As measured, unstrained Si2N2O (Cmc21) has a volume of 11.81 Å³/atom (diffraction). Within DFT-PBEsol, Si$_2$N$_2$O (space group Cmc2$_1$) (+1% [010] uniaxial strain) is found to have an average volume per atom of 12 A^3/atom. When CsF (Fm-3m) at ambient pressure is measured, the volume is 27.11 Å³/atom (diffraction). Within DFT-PBE, NaCl-type CsF (at p = 1 GPa) is found to have an average volume per atom of 27 A^3/atom. CuPtWTi (space group P4mm) was studied in PET-OMAD-S (machine-learned potential), where its average volume per atom equals 15 A^3/atom. Measurements on unstrained Zn2CaSb2 (P-3m1) find a volume of 25.50 Å³/atom (diffraction). Within SevenNet-l3i5 (machine-learned potential), Zn$_2$CaSb$_2$ (space group P$\bar{3}$m1) ((0001) in-plane biaxial strain of -2%) is found to have an average volume per atom of 26 A^3/atom. Experimentally, SnAu (P63/mmc) has a volume of 22.35 Å³/atom (diffraction). δ-SnAu was studied in DFT-r2SCAN, where its average volume per atom equals 23 A^3/atom. Within DFT (LDA), Pd$_2$BC$_2$ (space group I4/mmm) is found to have an average volume per atom of 10 A^3/atom. Al$_3$Co (space group P4/mmm) was studied in DFT-PBEsol, where its average volume per atom equals 14 A^3/atom. When unstrained In2Au (Fm-3m) is measured, the volume is 22.91 Å³/atom (diffraction). Within DFT-r2SCAN, fluorite-type In$_2$Au (+0.5% [001] uniaxial strain) is found to have an average volume per atom of 24 A^3/atom. GaAlP$_2$ (space group P$\bar{4}$m2) was studied in DFT-PBEsol, where its average volume per atom equals 20 A^3/atom. Experiment gives C (P63/mmc) a volume of 8.82 Å³/atom (diffraction). graphite (C) (space group P6$_3$/mmc) was studied in r2SCAN+rVV10, where its average volume per atom equals 9 A^3/atom. In the lab, GaCuO2 (R-3m) shows a volume of 11.32 Å³/atom (diffraction). Within DFT-r2SCAN, α-GaCuO$_2$ is found to have an average volume per atom of 11 A^3/atom. Within MACE-MPA-0 (machine-learned potential), RuRhAgAl (space group F-43m) is found to have an average volume per atom of 15 A^3/atom.